bcc W / GFN1-xTB (tight binding) / polycrystalline longitudinal sound velocity: 5.135 km s⁻¹ / aggregate shear-wave velocity VS: 2.807 km s⁻¹ / θD^el: 361.7 K; vs experiment: longitudinal speed of sound 5.41 km/s (bulk (plate) velocity, drawn), transverse speed of sound 2840 m/s (bcc), Debye temperature 400 K (compiled low-temperature limit)
TaWCo4 [F-43m, cubic] / PET-OMat-S (machine-learned potential) / polycrystalline longitudinal sound velocity: 5.374 km s⁻¹ / aggregate shear-wave velocity VS: 2.963 km s⁻¹ / θD^el: 425.9 K